First-principles data

With r2SCAN meta-GGA, we obtain for the Pt_Ir defect in La2Ir3Ga in R-3m (substitution level 1/12) a lattice constant a of 5.708 Å, a lattice constant c of 12.27 Å, a mean distance from the doped site to its 12 nearest neighbours of 2.996 Å and a change in volume per atom of 0.349 %.

Calculations on an isolated sheet of Ta2CrSe6 in C2/m (2-layer) with HSE06 hybrid DFT yield a density of states within about 0.2 eV of the Fermi level of 0.227 states/eV per atom, a spin polarisation near the Fermi level of -45.94 % and a largest spin moment on one atom of 3.029 μB.

Calculations on a neutral Cu vacancy in Co2CuAl2 in R-3m (35-atom cell, from the pure elements) with SOGGA11 (remark: doubtful: it includes the strain energy of another functional's geometry) yield a defect formation energy of 1.20 eV.

With MS-B86bl, we obtain for a (100)-oriented film of Zr4PtCu (with a thickness of about 10 Å) a work function of 3.12 eV.

With PET-OMat-S (machine-learned potential), we obtain for InBiSb2Ga2Te9 in Cm (remark: doubtful: it includes the strain energy of another functional's geometry) an energy of formation of -0.16 eV per atom.

Calculations on the V_Y^0 defect in Y2RuCoSi2 in P-4m2 (supercell of 24 atoms) with DFT (PBEsol) yield a density of states within about 0.4 eV of the Fermi level of 0.629 states/eV per atom.

With rev-vdW-DF2, we obtain for the N_O defect (site 4 of 4) in C2HO2 in P2_1/m (substitution level 1/16) (remark: doubtful: the moment doesn't fit the electron count, so bands are partly filled on this k-mesh) a net spin moment of the cell of 0.846 μB and a largest spin moment on one atom of 0.162 μB.

Calculations on a (10-10) slab of ZrCoZn in P-62m (17.6 Å slab) with MVS yield a density of states within about 0.2 eV of the Fermi level of 0.810 states/eV per atom.

Experimentally, bulk PbO (P4/nmm) has a smallest direct gap of 2.84 eV (300 K, optical absorption). With HSE06 hybrid DFT, we obtain for an isolated sheet of PbO in P6_3mc (2-layer) a computed smallest direct gap of 3.046 eV and a hole mass (harmonic mean over directions) of 2.983 m_e.

Calculations on a (010) film of Ir2MnTe6 (about 8 Å thick (on the ordered crystal's own axes), with Nb for the outermost Ir) with HSE06 hybrid DFT yield a computed band gap of 0.00 eV.

With r2SCAN meta-GGA, we obtain for the C_i^0 defect in ordered ScSe0.5S0.5 in R3m (52-atom supercell, referenced to the pure elements) a defect formation energy of 2.79 eV.

Calculations on a (11-20)-oriented film of CuIrS2 (thickness t ≈ 14 Å (ordered-cell indices), Ru substitution at the outermost Ir sites) with BLYP yield a density of states within about 0.2 eV of the Fermi level of 0.294 states/eV per atom.

Calculations on the V_Ba^0 defect in Ba2La2NiTe2O12 in R-3 (supercell of 38 atoms) with r²SCAN+rVV10 yield a net spin moment of the cell of 6 μB and a largest spin moment on one atom of 1.914 μB.

Calculations on a (110) slab of Rh4CoAl5 in P4/mmm (8.3 Å slab) with DFT-LDA (remark: doubtful: it includes the strain energy of another functional's geometry) yield a surface energy of 2.41 J/m².

Calculations on MgY2AlN in P4/mmm with v2-sregTM yield a density of states within about 0.4 eV of the Fermi level of 0.221 states/eV per atom.

With PET-OMat-S+D3(BJ) (machine-learned potential), we obtain for Sc3In2Al3N8 in P3m1 a bulk modulus of 155 GPa.

With r2SCAN meta-GGA, we obtain for Lu substituting for Sr in Sr2IrNiO6 in I4/m (1 in 8) a largest spin moment on one atom of 1.747 μB.

With HSE06 hybrid DFT, we obtain for the Sb_Al^0 defect (next to 3 As and 1 Sb) in GaAlAsSb in R3m (32-atom supercell, referenced to the pure elements) (remark: doubtful: it includes the strain energy of another functional's geometry) a defect formation energy of 2.53 eV.

With r²SCAN+SOC, we obtain for a vanadium-on-Ti substitution (next to 8 Al and 4 Ti) in Ti3InAl2 in P4/mmm (substitution level 1/12) a substitution energy of 0.50 eV.

Calculations on Cs4IrRhBr10 in I4/mmm with HSE06 hybrid DFT yield a net moment of 0.00 μB per atom.

Calculations on the Be_Si defect in zircon (ZrSiO4) (x_Be = 12.5%) with r²SCAN+rVV10 yield a net spin moment of the cell of 2 μB and a largest spin moment on one atom of 0.337 μB.

With r2SCAN meta-GGA, we obtain for Zr4Pt4SiGe3 in Pm a volume of 16.9 Å³ per atom.

Calculations on a (110) film of NbAu2Ag (about 8 Å thick, with Li for the outermost Ag) with DFT (PBEsol) yield a work function of 4.27 eV.

With r2SCAN meta-GGA, we obtain for Ni substituting for Cu in YCu2O4 in C2/c (1 in 8) a substitution energy of -0.79 eV.

With PBEsol+DMFT, we obtain for the Mn_Sb defect (6-fold site) in YSb4Te7 in P-3m1 (substitution level 1/12) a largest lasting moment of a d shell in the paramagnet of 4.230 μB and a largest instantaneous moment of a d shell of 4.285 μB.

With HSE06 hybrid DFT, we obtain for the V_Ga^0 defect (next to 5 Ga) in BaPdGa6 in P4/mmm (supercell of 32 atoms) a density of states within about 0.4 eV of the Fermi level of 0.314 states/eV per atom.

Calculations on an isolated sheet of LaGeI in P-3m1 (1-layer slab) with rVV10 yield a cleavage energy of 0.28 J/m².

With TASK, we obtain for the Mg_Pt defect in half-Heusler TiPtGe (substitution level 1/8) a computed widest gap near the Fermi level of 0.269 eV and a computed gap between filled and empty levels of 0.000 eV.

Calculations on MoNi2Al in P4/mmm with r2SCAN meta-GGA yield a lattice constant a of 2.683 Å, a lattice constant c of 6.816 Å, a density of 8.134 g/cm³, a mean distance to the nearest neighbour of 2.501 Å and a shortest distance between two atoms of 2.449 Å.

With DFT (PBEsol), we obtain for the (001) surface of MnFe4 in I4/mmm (21.0 Å film) a mean distance to the nearest neighbour of 2.405 Å, a distance between the film's outermost nuclei of 19.61 Å and a shortest distance between two atoms of 2.397 Å.

Calculations on Fe8Ga in I4/mmm with MACE-MPA-0 (machine-learned potential) yield a volume of 12.1 Å³ per atom.

With HSE06 hybrid DFT, we obtain for the V_Sn^0 defect (site 4 of 4) in ordered Si0.5Sn0.5 in P3m1 (32-atom supercell, Sn-rich conditions) (remark: doubtful: it includes the strain energy of another functional's geometry) a defect formation energy of 3.71 eV.